DFT results

With evGW0 from r2SCAN, we obtain for K$_2$MgCl$_4$ (I4/mmm) a minimum vertical QP gap in eigenvalue-only self-consistent GW with fixed W (evGW0) of 8.94 eV.
With evGW0 from r2SCAN, we obtain for KBCl$_4$ (P2$_1$) a minimum vertical QP gap in eigenvalue-only self-consistent GW with fixed W (evGW0) of 9.56 eV.
Calculations on hexagonal Y$_2$O$_2$S (P-3m1) with evGW0 from r2SCAN yield a minimum vertical QP gap in eigenvalue-only self-consistent GW with fixed W (evGW0) of 5.12 eV.
With evGW0 from r2SCAN, we obtain for spinel CdGa$_2$O$_4$ (Fd-3m) a minimum vertical QP gap in eigenvalue-only self-consistent GW with fixed W (evGW0) of 4.20 eV. In the lab, it shows a band gap of 3.5 eV (powder, diffuse reflectance).
Calculations on ScOF (Pca2$_1$) with evGW0 from r2SCAN yield a minimum vertical QP gap in eigenvalue-only self-consistent GW with fixed W (evGW0) of 8.02 eV.
With evGW0 from r2SCAN, we obtain for CaV2O6 (C2/m) a minimum vertical QP gap in eigenvalue-only self-consistent GW with fixed W (evGW0) of 5.75 eV.
With evGW0 from PBE, we obtain for LiSbO$_3$ (R-3) a minimum vertical QP gap in eigenvalue-only self-consistent GW with fixed W (evGW0) of 6.02 eV.
Calculations on CoRhO$_3$ (R-3) with evGW0 from r2SCAN yield a minimum vertical QP gap in eigenvalue-only self-consistent GW with fixed W (evGW0) of 1.78 eV.
With evGW0 from r2SCAN, we obtain for LiInGeO4 (P4122) a minimum vertical QP gap in eigenvalue-only self-consistent GW with fixed W (evGW0) of 5.09 eV.
Calculations on RbLiS (P4/nmm) with evGW0 from PBE yield a minimum vertical QP gap in eigenvalue-only self-consistent GW with fixed W (evGW0) of 5.02 eV.
Calculations on Cs$_2$CaCl$_4$ (I4/mmm) with evGW0 from r2SCAN yield a minimum vertical QP gap in eigenvalue-only self-consistent GW with fixed W (evGW0) of 8.71 eV.
Calculations on NaScO$_2$ (P6$_3$/mmc) with evGW0 from r2SCAN yield a minimum vertical QP gap in eigenvalue-only self-consistent GW with fixed W (evGW0) of 7.58 eV.